Computed values

Crystal, Space group, System, measured, Theory, Result
Fe2Co, Cmmm, -, -, DFT-r2SCAN, heat of formation -0.16 eV/atom
Li2SrSnS4, I-42m, "gap: HSE06, wavelength: 589, thickness: 500", "band gap = 3.1 eV (powder, optical absorption edge)", "HSE06, changed by as much as spin-orbit coupling changes PBE's", calculated band gap including spin-orbit coupling 3.65 eV
TiV2B2, Pmc21, -, -, DFT-r2SCAN, total magnetic moment per atom 0.00 μB per atom
CrCO3, C2/m, -, -, r²SCAN+U, heat of formation -1.60 eV/atom
RbBiIn2O6, R-3, -, -, DFT-r2SCAN, shear modulus 24 GPa; E 62 GPa
SnICl, Pnma, -, -, r²SCAN+rVV10, D_calc 5.12 g/cc; E_hull (compound itself excluded from the hull) 21 meV/atom; crystal binding energy relative to isolated atoms 2.94 eV/atom
BaFe2O4, Ama2, transition: Néel, -, r²SCAN+U+rVV10 fit to orders, Weiss temperature θ from a fit to spin-configuration energies -1358 K; spin-wave bandwidth (total-energy mapping method) 134 meV; spin-wave velocity (total-energy mapping) 41.9 km/s
KPt2Au3, P6/mmm, -, -, DFT-r2SCAN, compression modulus 101 GPa
BaBe3O4, P-62c, -, -, AFQMC on cohesion (with the RPA's size correction), AFQMC cohesive energy 5.93 eV/atom; relative correlation contribution to the cohesive energy 27 %
Fe2Sn, Fd-3m, -, -, DFT-PBE, largest atomic magnetic moment 2.22 μB; volume magnetization μ_0M 1.14 T; unsigned degree of spin polarisation at E_F 39 %; energy advantage of parallel spin alignment over the best alternative arrangement 71.3 meV per magnetic atom
KTl3Cl4, P4/mmm, -, -, r²SCAN+rVV10, heat of formation -1.47 eV/atom
WMoCl6, P312, element: Mo, -, PBEsol+U+V (U and V by linear response), PBEsol+U+V band gap 3.06 eV
half-Heusler MnNiAs, -, transition: Curie, -, "PBE linear response, Monte Carlo", linear-response Curie temperature T_C 1075 K
Zn2Sc2(CN2)5, P-1, -, -, r²SCAN+D4, heat of formation -0.55 eV/atom
Ca2BeWN4, C2, -, -, r²SCAN+rVV10, compression modulus 113 GPa
CoO2H, Pnnm, no spin, CoO2H (R-3m): density = 4.6 g/cm³, r²SCAN+U, D_calc 5.61 g/cc